[PBEsol] Cd5S2SeTe2 (space group Cm), Br substituting for Te (site 2 of 2), 1 in 6 (remark: doubtful: it includes the strain energy of another functional's geometry): substitution energy = -0.38 eV
[rev-vdW-DF2] rhombohedral tungsten disulfide, sheet, 1-layer: valence band maximum below the vacuum level = 5.91 eV; vs experiment: WS2 (R3m): ionisation energy 5.74 eV (film, 1 layer)
[PBEsol] zinc oxide(100) (space group P4_2/mnm), 5.5-Å-thick slab: E_surf = 0.62 J m⁻²
[rev-vdW-DF2] SnGeSeTe (space group Pm), sheet, 1-layer: computed electronic band gap = 0.52 eV
[LDA] Ge2Sb2Se5 (space group P-3m1), sheet, 1-layer: computed min. direct gap = 0.680 eV
[PBEsol] ZrPdSn(110) (space group F-43m), 4.5-Å-thick slab: valence band maximum below the vacuum level = 4.06 eV
[WC] Co3Ni3Sb2 (space group P4mm) (remark: doubtful: the average over energy may be far from the value at the Fermi level itself, and can even change the other way): spin polarization near the Fermi level = -12.08 %
[PBEsol] PaIr3 (space group P4/mmm), substitutional silver on the iridium site (AgIr) (site 2 of 2), doped at 1 in 24, biaxially strained by +2.4% in the (001) plane (remark: doubtful): substitution energy = 1.14 eV